First-principles data

crystal  space group  case  theory  remark  result  lab value
monoclinic Y6P3TeSe2  No. 12  -  PET-MAD-S 1.6 (machine-learned potential)  -  incompressibility 65 GPa  -
B1 magnesium selenide  -  (110)-plane biaxial strain: +4.5%, cell clamped out of plane  DFT (PBEsol)  without LO-TO splitting  maximum zone-center phonon frequency (no LO-TO splitting) 154 cm-1  -
monoclinic lithium chromium oxide (LiCrO2)  No. 13  -  PET-OMat-S (machine-learned potential)  doubtful  cell volume per atom 9.2 A^3/atom  LiCrO2 (R-3m): volume 8.76 Å³/atom (diffraction)
A15 V3Ge  Pm-3n  -  RPA@r2SCAN  -  formation enthalpy -0.38 eV atom⁻¹  formation enthalpy -141.2 kJ/mol (cubic, 298 K)
rhombohedral GaGeSb  No. 166  -  DFT (LDA)  -  c33 127.9 GPa; c44 29.68 GPa; ν_H 0.259; Vickers hardness H_V from an empirical formula 5.065 GPa; v_L (polycrystal) 4.276 km s⁻¹; transverse acoustic velocity v_T in polycrystalline form 2.438 km s⁻¹  -
HfAuZn2  F-43m  -  hybrid DFT (HSE06)  -  electronic DOS in a window of about ±0.2 eV centered on the Fermi energy 0.316 states/eV per atom; average Fermi velocity 7.415 10⁵ m/s  -
trigonal lithium iodide (LiI)  No. 164  ε_[1-100] = +1%, uniaxial  PET-OMat-S+D3(BJ) (machine-learned potential)  -  cell volume per atom 30.7 A^3/atom  unstrained LiI (Fm-3m): volume 27.00 Å³/atom (diffraction)
zinc blende cadmium sulphide  No. 216  ε_[001] = +2%, uniaxial  HISS  -  calculated min. direct gap 2.531 eV  unstrained CdS (zincblende, F-43m): band gap 2.4 eV (300 K, direct)
tetragonal SnV2  No. 139  (100) biaxial strain, ε = +1%  DFT (PBEsol)  without LO-TO splitting  maximum zone-center phonon frequency (no LO-TO splitting) 283 cm-1  -
rhombohedral AuPd2Sr  No. 166  -  WC  doubtful: it includes the strain energy of another functional's geometry  formation enthalpy -0.47 eV atom⁻¹  -
orthorhombic PdSbAs  No. 31  (001) biaxial strain, ε = -0.8%  DFT (r2SCAN)  -  calculated band gap E_g 0.00 eV  -
tetragonal GaIrMg  No. 107  -  DFT (PBEsol)  -  density ρ 10.54 g/cm^3; average nearest-neighbor distance 2.628 angstrom; a-axis length 3.157 angstrom; c-axis length 9.052 angstrom; average nearest-neighbor distance at the 4-coordinate Ir site 2.576 angstrom  -
tetragonal Lu2YMgO  No. 123  same cell size and shape as MgYSc2O  hybrid DFT (HSE06)  -  calculated band gap E_g 0.00 eV  -
CaY3Pt4Zn2  C2  -  PET-OMAD-S (machine-learned potential)  -  formation enthalpy -0.99 eV atom⁻¹  -
tetragonal MoWAl2  No. 99  -  DFT (LDA)  -  cell volume per atom 14.8 A^3/atom  -
YInF6  Fm-3m  -  PET-MAD-S 1.6 (machine-learned potential)  -  incompressibility 87 GPa  -
TiNiGa  P-62m  +1% biaxial strain in the (10-10) plane, other dimensions held  vdW-DF-cx  -  electronic DOS in a window of about ±0.2 eV centered on the Fermi energy 0.669 states/eV per atom  -
monoclinic lithium azide (LiN3)  No. 12  -  r2SCAN+D3(BJ)  -  cell volume per atom 10.5 A^3/atom  -
trigonal Hg8S5Te3  No. 156  -  Stillinger-Weber (force field)  -  incompressibility 54 GPa  -
trigonal Ir4Cu3Ge2  No. 164  -  DFT (PBEsol)  -  lowest ω_opt(Γ) (< 0 if imaginary) 79.37 cm-1  -
high-pressure clinoenstatite (MgSiO3)  C2/c  at 4 GPa  DFT (PBEsol)  -  cell volume per atom 9.8 A^3/atom  MgSiO3 (Pbca) at ambient pressure: volume 10.42 Å³/atom (diffraction)
monoclinic CsHF  No. 12  P = 4.5 GPa  DFT (PBEsol)  -  cell volume per atom 17.6 A^3/atom  -
trigonal NbHfAlO6  No. 163  -  DFT (PBEsol)  -  incompressibility 202 GPa  -
RbBrF6  R-3m  -1.5% biaxial strain in the (10-10) plane  WC  without LO-TO splitting  maximum zone-center phonon frequency (no LO-TO splitting) 537 cm-1  unstrained RbBrF6 (R-3): highest zone-centre phonon 564 cm⁻¹ (powder, Raman spectroscopy at room temperature)